Simulation summary

CsPbCl3 [I4/mcm, #140]; SG4; mean atomic volume: 35.0 Å3/atom; vs measured: CsPbCl3 (Pm-3m): volume 35.22 Å³/atom (diffraction)
Ti2TaAl3 [P2/m]; EAM (force field) (remark: doubtful: it relaxed to a cell whose proportions differ from the given one's by over 8%); lowest ω_opt(Γ) (< 0 if imaginary): -58.14 1/cm
MgZrGa2 [P4/mmm, #123]; HSE; mean atomic volume: 17.9 Å3/atom
ordered HfS1.25Te0.75 [P3m1, #156], same cell size and shape as Ti4S5Te3; DFT-LDA; N(E) within ~0.4 eV of EF: 0.318 states/eV per atom
Ta2CoAl3 [R-3m, #166], at p = 7.5 GPa; r²SCAN; a-axis lattice constant: 4.996 Å; c: 11.65 Å; ρ: 9.923 g/cc; ⟨dNN⟩: 2.561 Å; minimum first-shell coordination distance d_min of Ta: 2.845 Å; maximum distance from Ta to its first-shell neighbors: 3.060 Å
Pd3AgCu2 [P-3m1, #164]; HSE; N(E) within ~0.2 eV of EF: 0.329 states/eV per atom
MgCd2ZnSO3 [Pm, #6]; HLE16; calculated Eg: 2.24 eV
Cs2PdF3Cl [Amm2]; HSE; a-axis lattice constant: 4.145 Å; b-axis length: 10.40 Å; c: 8.892 Å; ρ: 4.027 g/cc; ⟨dNN⟩: 2.336 Å
LiAu2Si [Fm-3m]; r2SCAN-L; N(E) within ~0.2 eV of EF: 0.266 states/eV per atom; avg. Fermi velocity vF: 9.279 10⁵ m/s
Y5Si2O12 [C2/m]; HSE; N(E) within ~0.4 eV of EF: 0.357 states/eV per atom
SrAl2GaSi [I4mm, #107]; r²SCAN; N(E) within ~0.2 eV of EF: 0.418 states/eV per atom
ordered Hf0.5Zr1.5N [Amm2, #38]; SevenNet-l3i5 (machine-learned potential); polycrystalline shear modulus in the Voigt-Reuss-Hill approximation: 54.64 GPa; E_VRH: 147.9 GPa; Poisson's ratio (Hill): 0.353; longitudinal wave velocity of the polycrystalline aggregate: 5.414 km/s; isotropic aggregate VS: 2.579 km/s; Debye temperature from elastic constants: 341.5 K